DFT results

Formula & Symmetry & System & Method & Calculated smallest direct gap [eV] & experiment \\
\hline
Ga2PAs & P-4m2 & +2.25% shear strain between [110] and [001] & PBE & 0.733 & GaP0.5As0.5 (alloy, F-43m): smallest direct gap = 2.04 eV (polycrystal, 1e+17 carriers per cm³, 300 K, electroreflectance) \\
SnCd2GeO6 & R3 & +1% biaxial strain in the (0001) plane, other dimensions held & HSE06@PBE & 1.891 & - \\
Bi2Sb4SeTe8 & Cm & - & r2SCAN+D4 & 0.468 & - \\
β-Si3N4 & - & - & PBEsol & 4.394 & Si3N4 (cubic spinel, Fd-3m): band gap = 4.8 eV (powder, soft X-ray absorption and emission spectroscopy) \\
Rb2CuInF6 & Fm-3m & - & HSE06 & 1.605 & - \\
PbCd4S4Se & I-4m2 & +1.5% biaxial strain in the (100) plane & PBE+D3 & 1.142 & - \\
rutile GeO2 & P42/mnm & - & PBE0 & 3.952 & band gap = 4.6 eV (rutile) \\
SnTiPb2O6 & P4/mmm & on the lattice of Ba2TiSnO6 & WC & 1.735 & - \\
chalcopyrite MgSiN2 & - & - & r²SCAN & 4.307 & MgSiN2 (Pna21): smallest direct gap = 6.35 eV (film, optical transmittance) \\
wurtzite GaP & - & -2.4% uniaxial strain along [0001], other dimensions held & GW (G₀W₀@PBE) & 1.853 & GaP (P63mc): band gap = 2.19 eV (nanostructure, film, 10 K, photoluminescence excitation) \\
TiO2 & P6_222 & - & PBEsol & 3.472 & TiO2 (anatase, I41/amd): smallest direct gap = 3.5 eV \\
InS & - & nanosheet, +1.6% uniaxial strain in its plane, at right angles to a shortest lattice vector, other dimensions held & HSE06 & 2.513 & - \\